DFT results

crystal  space group  case  method  volume per atom [Å3/atom]  expt.
rhombohedral tantalum(II) oxide  R-3m, rhombohedral  -  HSE  10.9  TaO (Fm-3m): volume = 10.50 Å³/atom (diffraction)
CoB  Pnma  -  DFT-LDA  7.3  volume = 7.86 Å³/atom (diffraction)
orthorhombic potassium metaniobate  Amm2, orthorhombic  +0.8% biaxial strain in the (010) plane  optB88-vdW  13.4  unstrained KNbO3 (Amm2): volume = 12.94 Å³/atom (diffraction)
orthorhombic AlIn2N4Y  Pmm2, orthorhombic  -  r²SCAN  14.6  -
Ti5Mo  P4/mmm  -  vdW-DF2  17.6  -
tetragonal MoPd3  I4/mmm, tetragonal  -  HSE  14.6  -
orthorhombic Li2NaSb  Amm2, orthorhombic  -  HSE  30.3  -
tetragonal KSr3Zn2  P4mm, tetragonal  -  r²SCAN  39.6  -